With PET-OMat-S (machine-learned potential), we obtain for LaNi3Sn2 [P6/mmm, #191] a modulus of rigidity (Hill average) of 45.04 GPa, an E_VRH of 117.7 GPa, an elastic tensor component C11 of 146.3 GPa, an elastic tensor component C12 of 68.63 GPa, an elastic tensor component C13 of 72.14 GPa and an elastic tensor component C33 of 207.1 GPa. Calculations on platinum disulphide [Pa-3, #205] with GFN1-xTB (tight binding) yield a volume per atom of 17.8 Å³ per atom. In experiments on PtS2 (P-3m1), the volume is 18.26 Å³/atom (diffraction). With HSE06@PBE, we obtain for GaB2P3 [Cmc2_1, #36] (biaxially strained by +1.2% in the (100) plane) a calculated band gap E_g of 0.85 eV. With PBE+U, we obtain for Sr3V4O9 [C2] a calculated gap between occupied and unoccupied bands at the sampled k-points (may overestimate the band gap, reported as 0 below 0.1 eV) of 1.56 eV. Calculations on ordered Ge0.125Si0.875 [R3m, #160] (biaxially strained by -4.5% in the (0001) plane) with DFT-LDA yield an ε_zz (z normal to the (0001) plane) of 2.369 %. With vdW-DF-cx, we obtain for MgZn2O3 [P3m1, #156] (biaxially strained by +1.5% in the (0001) plane, cell otherwise fixed) a calculated direct gap E_g,dir of 1.338 eV. In the lab, MgZn2O3 (alloy, P63mc) shows a band gap of 3.99 eV (film, optical transmission). With GGA-PBE, we obtain for zinc-blende mercury(II) sulfide a modulus of rigidity (Hill average) of 15.46 GPa, an E_VRH of 42.11 GPa, an elastic tensor component C11 of 61.37 GPa, an elastic tensor component C12 of 45.38 GPa, an elastic tensor component C44 of 24.01 GPa and a VRH Poisson's ratio of 0.362. As measured, it has a C11 of 81.3 GPa (cubic), a C12 of 62.2 GPa (β, 300 K) and a C44 of 26.4 GPa (cubic). With MACE-MPA-0 (machine-learned potential), we obtain for BaGa2Al2 [Imm2, #44] (remark: without LO-TO splitting) a highest optical phonon frequency at Γ of 276 cm-1. With r²SCAN, we obtain for a free-standing 2D crystal of chromic chloride a largest single-site spin moment (m_max) of 2.913 Bohr magnetons. With GGA-PBE, we obtain for LiScS2 [R-3m] (-2% biaxial strain in the (0001) plane) an E_strain of 7.114 meV/atom and an average in-plane stress (tensile positive) of -3.254 GPa. With GW (G0W0 from PBEsol), we obtain for wurtzite GaP [P63mc] a calculated direct gap E_g,dir of 1.997 eV. Experimentally, GaP (P63mc) has a band gap of 2.19 eV (nanostructure, film, 10 K, photoluminescence excitation). Calculations on SnPt2Se6 [P-3m1, #164] (biaxially strained by +1% in the (0001) plane) with DFT-LDA yield a density of states N(E) averaged over approximately E_F ± 0.2 eV of 0.148 states/eV per atom. With MACE-MPA-0 (machine-learned potential), we obtain for gallium monoarsenide (biaxially strained by +1.5% in the (001) plane) (remark: without LO-TO splitting) a highest optical phonon frequency at Γ of 243 cm-1. As measured, unstrained GaAs (F-43m) has a highest zone-centre phonon of 268.2 cm⁻¹ (far-infrared ellipsometry). With PBE+U, we obtain for In2Mn4O9 [C2/m] a volume per atom of 12.6 Å³ per atom. With GGA-PBE, we obtain for YCo12B6 [R-3m] a volume per atom of 9.9 Å³ per atom. With PBE+D3(BJ), we obtain for Ga8Se7S [P3m1] (-1.2% biaxial strain in the (0001) plane) an ε_zz (z normal to the (0001) plane) of 0.743 %.